* Ga3Pd2 (space group P-3m1, no. 164): MACE-MPA-0 (machine-learned potential) (remark: without LO-TO splitting) top optical phonon 208 cm-1
* distrontium silicate (Sr2SiO4) (space group I4/mmm, no. 139): RS-DDH computed band gap 6.65 eV
* SnLaRbBr6 (space group P312, no. 149), +2% biaxial strain parallel to (11-20), zero out-of-plane strain: DFT-r2SCAN energy relative to the unstrained cell 2.274 meV/atom, mean in-plane stress, positive in tension 0.415 GPa
* GaAl2PN2 (space group P3m1): DFT-PBEsol density of states within about 0.2 eV of the Fermi level 0.103 states/eV per atom
* tricalcium tungstate (Ca3WO6) (space group P2_1/c, no. 14), (100) biaxial strain, ε = -1.2%: DFT-HSE06 volume 12.7 Å³/atom; vs observed: unstrained Ca3WO6 (P21/c): volume = 12.91 Å³/atom (diffraction)
* Si3C (space group P-3m1, no. 164), uniaxial strain ∥ [11-20]: +3%, transverse dimensions constant: MEAM (force field) lowest optical phonon at the zone centre (negative if imaginary) -40.31 cm⁻¹
* Ta4ON (space group I-4m2, no. 119): DFT-PBEsol bulk modulus 280 GPa
* Ca2AgCd (space group P4/mmm): optB88-vdW volume 26.4 Å³/atom
* Rh2Ni2Mg3In (space group Fmmm), +3% biaxial strain in the (100) plane: PET-MAD-S 1.6 (machine-learned potential) lowest optical phonon at the zone centre (negative if imaginary) 44.36 cm⁻¹
* SbPO4 (space group Cmcm): MACE-MPA-0 (machine-learned potential) volume 15.0 Å³/atom
* Pb2RuBaO6 (space group R-3, no. 148), using the CaRuPb2O6 cell parameters: DFT-r2SCAN lowest optical phonon at the zone centre (negative if imaginary) 63.94 cm⁻¹
* InCu2Sn4 (space group R-3m): PET-OMAD-S (machine-learned potential) volume 22.4 Å³/atom
* B3N2As (space group I-4m2, no. 119), uniaxially strained by -1.2% along [001]: PET-OMAD-S (machine-learned potential) energy relative to the unstrained cell 1.708 meV/atom, uniaxial stress, positive in tension -5.311 GPa
* SbNTe (space group P2_1/c, no. 14), +3% biaxial strain parallel to (001), zero out-of-plane strain: PET-OMat-S+D3(BJ) (machine-learned potential) (remark: doubtful: it relaxed to a cell whose proportions differ from the given one's by over 8%) lowest optical phonon at the zone centre (negative if imaginary) -44.51 cm⁻¹
* Zn3NiLi4 (space group P4/mmm, no. 123): DFT-HSE06 (remark: doubtful: it includes the strain energy of another functional's geometry) energy of formation -0.05 eV/atom
* LuNi4Au (space group F-43m): DFT (LDA) energy of formation -0.44 eV/atom